Computed values

Compound; Symmetry; Case; Method; Remark; Result; experimental value
PdPtSc₂; P4/mmm; neutral palladium vacancy, pure-element reservoirs, 32-atom supercell; r²SCAN+SOC; -; defect formation energy 1.8 eV; -
Ga₄In₄Te₇I; Cm; small pair separation; HSE06 hybrid DFT; -; computed energy gap between occupied and unoccupied states 0.000 eV; -
Cd₆S₂Se₃Te; P31m; -; MACE-MPA-0 (machine-learned potential); -; incompressibility 42 GPa; -
orthorhombic Al₆Mn; -; arsenic dopant on a manganese site, substituted fraction x = 1/4; r2SCAN meta-GGA; -; substitutional energy 2.4 eV; -
CoOsBaO₆; P312; neutral osmium self-interstitial, 27-atom supercell; vdW-DF2; -; "net magnetic moment of the simulation cell (spin only) 3 μB; largest local magnetic moment (spin contribution) 1.467 μB"; -
beta-Lu₂Si₂O₇; -; lanthanum dopant on a lutetium site, substituted fraction x = 1/6; DSH; -; "computed largest eigenvalue gap in the neighborhood of the Fermi level 8.493 eV; computed energy gap between occupied and unoccupied states 8.493 eV"; undoped Lu2Si2O7 (C2/m): optical gap 7.15 eV (10 K, exciton peak in synchrotron VUV luminescence excitation)
SnZnAsSb; Cc; -; r2SCAN meta-GGA; -; "a 8.618 Å; b-axis length 8.628 Å; unit-cell parameter c 7.447 Å"; -
AgBa₂SbO₆; I4/m; -; DFT (PBEsol); -; minimum optical phonon frequency ω_min at the Γ point (imaginary modes negative) 95.45 cm⁻¹; -
MoW₃N₄; Pmn2₁; neutral boron interstitial defect, 32-atom supercell; HSEsol; -; density of states within about 0.4 eV of the Fermi energy 0.316 states/eV per atom; -
WCo; R-3m; (10-10) surface, 6.2 Å film; HSE06 hybrid DFT; -; work function φ 4.6 eV; -
Ga₂AgLa₈; C2/m; (100) facet, thickness t = 18.1 Å; HSE06 hybrid DFT; -; work function φ 2.9 eV; -
AlRh₂Mg₂; P4/mbm; cadmium dopant on a magnesium site, substituted fraction x = 1/12; r2SCAN meta-GGA; -; "a 6.300 Å; unit-cell parameter c 4.141 Å; mean distance between the dopant and its 15 nearest neighbours 3.048 Å; volume change per atom 0.387 %"; -
NiRh₃Ca₂; R3̄m; cobalt dopant on a nickel site, substituted fraction x = 1/4; MACE-MPA-0 (machine-learned potential); -; substitutional energy 0.5 eV; -
CrMnSb2O8; Cmmm; neutral He interstitial, 24-atom cell; r2SCAN meta-GGA; not the ground state; maximum host-atom displacement Δr_max 0.288 Å; -
CuNbTe₂; P2₁/m; (010) facet, thickness t = 3.8 Å; r²SCAN+SOC; doubtful: it includes the strain energy of another functional's geometry; surface energy σ 0.5 J m-2; -
MoNbS₂Se₂; C2/m; sheet, 2-layer stack; MS1; -; density of states within about 0.2 eV of the Fermi energy 0.480 states/eV per atom; -
c-Hf₃N₄; -; iridium dopant on a hafnium site, substituted fraction x = 1/12; DFT-LDA; doubtful: the moment doesn't fit the electron count, so bands are partly filled on this k-mesh; "net magnetic moment of the simulation cell (spin only) 0.884 μB; largest local magnetic moment (spin contribution) 0.352 μB"; -
Ag₃W₅; Immm; (100) facet, thickness t = 8.3 Å; DFT (PBEsol); -; surface energy σ 2.7 J m-2; -
Pb₄S₃Se; P2/m; neutral selenium-on-sulfur antisite defect (site 2 of 3), pure-element reservoirs, 32-atom supercell; SCAN+rVV10; doubtful: it includes the strain energy of another functional's geometry; defect formation energy 0.1 eV; -
PtSeTe; C2/m; neutral selenium vacancy (site 1 of 2), pure-element reservoirs, 36-atom supercell; MACE-MPA-0 (machine-learned potential); doubtful: it includes the strain energy of another functional's geometry; defect formation energy 1.6 eV; -
Hf₄C₂AsTe; P6̄m2; (112̄0) facet, thickness t = 5.1 Å; rev-vdW-DF2; doubtful: it includes the strain energy of another functional's geometry; surface energy σ 2.1 J m-2; -
La₂AsSb; C2/m; -; DFT (PBEsol); -; density of states within about 0.4 eV of the Fermi energy 0.198 states/eV per atom; -
VZrS₄; Pc; -; BLYP; doubtful: it includes the strain energy of another functional's geometry; heat of formation -1.1 eV/atom; -
Ag₄Cl₂IBr; I4̄; -; r2SCAN meta-GGA; -; computed energy band gap 1.6 eV; -
Cr4CoIr3C2; Cm; -; SevenNet-l3i5 (machine-learned potential); -; "isotropic shear modulus μ (Hill approximation) 110.3 GPa; Hill-averaged Young's modulus 291.9 GPa; highest zone-center phonon frequency of the computed cell 761.7 cm⁻¹; mixing energy relative to Cr₂Ir₂C and Cr₂Co₂C in the R3̄m structure -5.989 meV per atom; Voigt-Reuss-Hill Poisson ratio ν_VRH 0.323; aggregate compressional wave velocity VP 5.743 km/s"; -
AlRu₂P; Cmcm; -; DFT (PBEsol); -; computed energy band gap 0.0 eV; -
Sn₂Ge₅C; P1; -; DFT-LDA; -; density of states within about 0.4 eV of the Fermi energy 0.076 states/eV per atom; -
CoTiGe; -; (10-10) film, thickness ≈ 10 Å, indices referred to the ordered cell; r2SCAN meta-GGA; -; density of states within about 0.2 eV of the Fermi energy 1.005 states/eV per atom; -
ZnSn₇O₈; Amm2; neutral tin vacancy (site 5 of 5), pure-element reservoirs, 32-atom supercell; r²SCAN+D3(BJ); -; defect formation energy 2.9 eV; -
Ag₂MgSiSSe₃; Cm; -; DFT (PBEsol); -; electron band mass 0.14 m0; -
Pd₃Sr₂; Cmce; -; MACE-MPA-0 (machine-learned potential); -; minimum optical phonon frequency ω_min at the Γ point (imaginary modes negative) 48.00 cm⁻¹; -
MnLiNaI₄; I4̄; -; r²SCAN+rVV10; -; average volume per atom 39 Å³ per atom; -